Simulation summary

r²SCAN gives Ag4ScY in P4/mmm, No. 123 an a-axis lattice constant of 3.617 Å and a length of lattice vector c of 9.121 Å.
GGA-PBEsol predicts that a Sn substitutional on Pb (site 2 of 2) in TiPbO3 in C2/c, No. 15 (1-in-8 replacement) has an a-axis lattice constant of 11.32 Å, a lattice constant b of 10.29 Å, a length of lattice vector c of 6.019 Å, a mean dopant–neighbour distance over the 4 closest atoms of 2.240 Å and an atomic volume change ΔΩ/Ω0 of -0.747 %.
r²SCAN gives Ga4Al4NP7 in P1 an a-axis lattice constant of 3.793 Å, a lattice constant b of 6.535 Å and a length of lattice vector c of 12.52 Å.
GGA-PBEsol gives SrCaAu2Sn2 in P-3m1 an a-axis lattice constant of 4.777 Å, a length of lattice vector c of 7.497 Å, a density of 8.508 g/cm³, an average nearest-neighbour interatomic distance of 2.945 Å and a minimum atomic pair distance r_min of 2.760 Å.
r²SCAN predicts that KH2N in P21212, No. 18 has an a-axis lattice constant of 4.588 Å, a lattice constant b of 5.407 Å and a length of lattice vector c of 4.114 Å.
r²SCAN gives a Zn substitutional on Ga (6-fold site) in a sheet of Ga2S3 (1-in-16 replacement) an a-axis lattice constant of 3.615 Å, a lattice constant b of 5.979 Å, a distance between the outermost atomic planes of 6.940 Å, a mean dopant–neighbour distance over the 6 closest atoms of 2.538 Å and a ΔA_atom/A_atom of -0.165 %.
r²SCAN gives Al2VTi in P4/mmm, No. 123 an a-axis lattice constant of 2.734 Å and a length of lattice vector c of 8.036 Å.
GGA-PBEsol predicts that a Zn substitutional on Mn in Ni3Pd3FeMn in P4mm, No. 99 (1-in-4 replacement) has an a-axis lattice constant of 3.719 Å, a length of lattice vector c of 7.222 Å, a mean dopant–neighbour distance over the 12 closest atoms of 2.659 Å and an atomic volume change ΔΩ/Ω0 of -0.144 %.
r²SCAN predicts that a Sc substitutional on Hg in HgTe in F-43m, No. 216 (1-in-16 replacement) has an a-axis lattice constant of 6.591 Å, a mean dopant–neighbour distance over the 4 closest atoms of 2.819 Å and an atomic volume change ΔΩ/Ω0 of 0.720 %.
r²SCAN gives Sn2Au9Ca3 in C2/m, No. 12 an a-axis lattice constant of 14.21 Å, a lattice constant b of 10.43 Å and a length of lattice vector c of 4.324 Å.
r²SCAN gives AlNbHf2 in P4/mmm, No. 123 an a-axis lattice constant of 4.427 Å and a length of lattice vector c of 3.932 Å.
r²SCAN predicts that Hf2TiN3 in P21/m has an a-axis lattice constant of 5.443 Å, a lattice constant b of 3.151 Å, a length of lattice vector c of 7.681 Å, a density of 11.27 g/cm³, an average nearest-neighbour interatomic distance of 2.189 Å and a ∠(a, c) of the conventional cell of 90.17 degrees.
HSE predicts that Sb substituting for P (3-fold site) in Mg2LaZnP3 in P63/mmc (1 in 18) has an a-axis lattice constant of 4.158 Å, a length of lattice vector c of 21.55 Å, a mean dopant–neighbour distance over the 3 closest atoms of 2.821 Å and an atomic volume change ΔΩ/Ω0 of 1.376 %.
r2SCAN+D3(BJ) gives a Ge substitutional on P in P2S5 in C2/c, No. 15 (1-in-8 replacement) an a-axis lattice constant of 12.08 Å, a lattice constant b of 6.325 Å, a length of lattice vector c of 9.408 Å, a mean dopant–neighbour distance over the 4 closest atoms of 2.231 Å and an atomic volume change ΔΩ/Ω0 of 0.852 %.
HSE gives As substituting for Se in Mg2ZnSSe2 in Cmc21 (1 in 16) an a-axis lattice constant of 12.39 Å, a lattice constant b of 7.114 Å, a length of lattice vector c of 6.563 Å, a mean dopant–neighbour distance over the 4 closest atoms of 2.597 Å and an atomic volume change ΔΩ/Ω0 of 0.242 %.
GGA-PBEsol predicts that orthorhombic InS has an a-axis lattice constant of 4.387 Å, a lattice constant b of 10.67 Å, a length of lattice vector c of 3.949 Å, a density of 5.276 g/cm³, an average nearest-neighbour interatomic distance of 2.516 Å and an average nearest-neighbor distance around In (CN = 4) of 2.609 Å. In the lab, InS (Pnnm) shows a = 4.451, b = 10.65, c = 3.946 Å (orthorhombic, single crystal, 275 K, single-crystal X-ray diffraction, on the paper's own axes) and a density of 5.18 g/cm³.
r2SCAN+rVV10 gives a Zn substitutional on Se (site 2 of 3) in ZrSe3 in P21/m, No. 11 (1-in-24 replacement) an a-axis lattice constant of 5.299 Å, a lattice constant b of 3.769 Å, a length of lattice vector c of 9.462 Å and an atomic volume change ΔΩ/Ω0 of -2.339 %.
r²SCAN gives Ca2LiNTe in P4/mmm, No. 123 an a-axis lattice constant of 4.888 Å and a length of lattice vector c of 4.270 Å.
r²SCAN gives SrAg5 in F-43m an a-axis lattice constant of 7.945 Å.
r²SCAN predicts that a P substitutional on Sb (site 1 of 3) in AlGa2Sb3 in Cc, No. 9 (5.56% P-doped) has an a-axis lattice constant of 7.486 Å, a lattice constant b of 12.97 Å, a length of lattice vector c of 7.474 Å, a mean dopant–neighbour distance over the 4 closest atoms of 2.436 Å and an atomic volume change ΔΩ/Ω0 of -1.947 %.
GGA-PBEsol gives Bi8Ag3Ca4 in P-4m2, No. 115 an a-axis lattice constant of 4.637 Å and a length of lattice vector c of 19.04 Å.
r²SCAN gives an Au substitutional on Cu in CuTi2H2 in I4/mmm, No. 139 (1-in-5 replacement) an a-axis lattice constant of 3.006 Å, a length of lattice vector c of 11.27 Å, a mean dopant–neighbour distance over the 20 closest atoms of 2.954 Å and an atomic volume change ΔΩ/Ω0 of 2.053 %.
r²SCAN predicts that a Si substitutional on Al (8-fold site) in Al2ZnCu4Sc in P4/mmm, No. 123 (1-in-8 replacement) has an a-axis lattice constant of 4.183 Å, a length of lattice vector c of 6.290 Å, a mean dopant–neighbour distance over the 8 closest atoms of 2.498 Å and an atomic volume change ΔΩ/Ω0 of -0.491 %.
HSE gives InAg3P2O8 in C2/m, No. 12 an a-axis lattice constant of 8.762 Å, a lattice constant b of 5.550 Å, a length of lattice vector c of 7.396 Å, a density of 5.819 g/cm³, an average nearest-neighbour interatomic distance of 1.734 Å and a ∠(a, c) of the conventional cell of 94.43 degrees.
r²SCAN gives chalcopyrite SnCdAs2 an a-axis lattice constant of 6.147 Å and a length of lattice vector c of 12.03 Å. In the lab, it shows a = 6.093, c = 11.936 Å (chalcopyrite, 300 K).
r²SCAN gives BaLiAs in P-6m2, No. 187 an a-axis lattice constant of 4.527 Å and a length of lattice vector c of 4.596 Å.
r²SCAN predicts that MgPt3Ga3 in R-3 has an a-axis lattice constant of 6.768 Å, a length of lattice vector c of 17.24 Å, a density of 11.93 g/cm³, an average nearest-neighbour interatomic distance of 2.545 Å and a minimum atomic pair distance r_min of 2.512 Å.
r²SCAN gives a Ga substitutional on In (site 2 of 2) in In4La5Sr in P4/mmm, No. 123 (1-in-16 replacement) an a-axis lattice constant of 3.941 Å, a length of lattice vector c of 22.10 Å, a mean dopant–neighbour distance over the 8 closest atoms of 3.338 Å and an atomic volume change ΔΩ/Ω0 of -0.625 %.
GGA-PBEsol predicts that Ni substituting for Li in CsLi2BiBr6 in R-3 (1 in 6) has an a-axis lattice constant of 6.906 Å, a length of lattice vector c of 25.83 Å, a mean dopant–neighbour distance over the 6 closest atoms of 2.603 Å and an atomic volume change ΔΩ/Ω0 of -0.627 %.
GGA-PBEsol predicts that a Li substitutional on Ge in Fe13Ge3 in Pm-3m, No. 221 (1-in-6 replacement) has an a-axis lattice constant of 5.627 Å, a mean dopant–neighbour distance over the 8 closest atoms of 2.421 Å and an atomic volume change ΔΩ/Ω0 of 0.017 %.
r²SCAN predicts that RhIr2Cr in Ama2, No. 40 has an a-axis lattice constant of 4.308 Å, a lattice constant b of 9.384 Å, a length of lattice vector c of 5.408 Å, a density of 16.39 g/cm³, an average nearest-neighbour interatomic distance of 2.654 Å and a minimum atomic pair distance r_min of 2.652 Å.
r²SCAN gives MoNb2CN2 in P3m1, No. 156 an a-axis lattice constant of 2.941 Å and a length of lattice vector c of 8.593 Å.